MoLa6Se12 in R-3 / r2SCAN meta-GGA / computed smallest valence-to-conduction band gap at the same k-point 0.370 eV
PdBaH6 in R-3m / PET-MAD-S 1.6 (machine-learned potential) / bulk modulus B 31 GPa
ZnCoHf2Ge2 in P3m1 / r2SCAN meta-GGA (remark: doubtful) / phonon-limited basal-plane resistivity at room temperature 152.2 μΩ cm / phonon-limited resistivity along the c axis at room temperature 281.9 μΩ cm / electron-phonon coupling strength λ 1.061 / electron mean free path (EMFP) at room temperature 1.163 nm
MgLiNaS2 in I-4m2 / r2SCAN meta-GGA / volume 20 Å³/atom
SrZn2 in I41/amd / HSE06 hybrid DFT / volume 27 Å³/atom; vs expt.: SrZn2 (Imma): volume = 24.28 Å³/atom (diffraction)
ordered Hf0.5Zr0.5Rh3 in P4/mmm / BEEF-vdW / volume 16 Å³/atom
Ga3GeCN3 in Pm, at 4.5 GPa / r2SCAN meta-GGA / lattice parameter a 5.177 angstrom / unit cell dimension b 3.171 angstrom / lattice parameter c 5.490 angstrom / crystal density 6.187 g/cm3 / average nearest-neighbor distance 1.918 angstrom / shortest N–neighbor distance in the first coordination shell 1.891 angstrom
CoTa2 in I4/mcm, +2% biaxial strain in the (110) plane / r2SCAN meta-GGA / volume 16 Å³/atom; vs expt.: unstrained CoTa2 (I4/mcm): volume = 15.49 Å³/atom (diffraction)